We ran PBE+D3(BJ) on ordered AlSe₀.₅S₀.₅ (#186) and found that its atomic volume is 23.0 A^3/atom.
When delta-SnAu is calculated with PET-OMat-S (machine-learned potential), the elastic stiffness coefficient c44 is 20.48 GPa, the Poisson's ratio (Hill) is 0.369, the longitudinal sound speed in the polycrystalline material is 2.901 km/s, the transverse sound velocity v_t of the polycrystalline aggregate is 1.323 km/s and the θ_D from the mean sound velocity is 154.2 K. Experiment gives SnAu (P63/mmc) a Poisson's ratio of 0.3 (hexagonal, resonance).
We ran PBE+D3(BJ) on ordered SnS₁.₅Se₀.₅ (#156) and found that its electronic density of states near the Fermi level (within about 0.2 eV) is 0.361 states/eV per atom.
When SnGeO4 (Cmmm) is calculated with HSE06@PBE, the theoretical smallest direct gap is 2.805 eV.
We ran HSE06@PBE on WMoO6 (P4/n) and found that its theoretical band gap is 2.16 eV.
When Ga₂BiLaS₆ (#123) is calculated with GGA-PBE, the theoretical band gap is 0.00 eV.
When ordered Hf₀.₅Ti₀.₅O₂ (#12) is calculated with GGA-PBEsol, the formation energy is -3.29 eV atom⁻¹. Experiment gives HfTiO4 (orthorhombic alpha-PbO2 type, disordered, Pbcn) a formation enthalpy of -2034 kJ/mol (powder, 298 K, oxide-melt solution calorimetry with tabulated oxide enthalpies).
When In₃NSb₂ (#156) (lattice fixed to that of In₃NAs₂) is calculated with rSCAN, the theoretical band gap is 0.00 eV.
When a 2D form of Bi₄SSe₂Te₃ is calculated with revPBE+D3(BJ), the theoretical smallest direct gap is 1.294 eV.
When ordered TiSi₀.₅Ge₀.₅ (#47) is calculated with LDA, the formation energy is -0.55 eV atom⁻¹.
We ran LDA on RhFe₃N (#221) (+0.8% biaxial strain parallel to (111)) and found that its electronic density of states near the Fermi level (within about 0.2 eV) is 1.249 states/eV per atom, its spin polarisation in the vicinity of the Fermi level is -4.57 %, its largest atomic spin magnetic moment is 1.907 μB, its E_strain is 1.064 meV atom⁻¹ and its avg. in-plane stress (+ = tension) is 2.591 GPa.
When monoclinic LiBO₂ (-1.5% biaxial strain parallel to (001)) is calculated with HSE06@PBE, the theoretical smallest direct gap is 7.339 eV. Experimentally, unstrained LiBO2 (P21/c) has an optical gap of 7.56 eV (vacuum-UV transmission cutoff).
We ran PBE+D3 on zinc-blende GaAs (#216) (-2% biaxial strain parallel to (110)) and found that its E_strain is 8.608 meV atom⁻¹ and its avg. in-plane stress (+ = tension) is -2.927 GPa.
When a 2D form of BSb is calculated with PBE+D3(BJ), the conduction band minimum below the vacuum level is 4.17 eV.
When Hg₃Na (#221) is calculated with r²SCAN, the atomic volume is 25.0 A^3/atom.
When ordered GaTe₀.₂₅Se₀.₇₅ (#156) is calculated with GGA-PBE, the electron effective mass m* is 0.09 m0.